Task: estimate the WC result for cassiterite (SnO₂).
Answer: mean atomic volume 13 Å3/atom
When it is measured, the volume is 11.92 Å³/atom (diffraction).

Task: estimate the LAK result for the (11-20) facet of In₂GaAl₂P₅ (space group R3m, #160) (thickness t = 8.0 Å) (remark: doubtful: it includes the strain energy of another functional's geometry).
Answer: γ_surf 0.8 J/m2

Task: estimate the PBE result for Cuᵢ (q = 0) in W₂S₃Te (space group P3m1, #156) (24-atom simulation cell, with respect to the elemental phases) (remark: doubtful: it includes the strain energy of another functional's geometry).
Answer: energy of formation 2.5 eV

Task: estimate the PBE result for Asᵢ (q = 0) in Al₃As₃N₈ (space group Pm, #6) (simulation box of 28 atoms).
Answer: maximum displacement of a host atom from its unrelaxed position 1.361 Å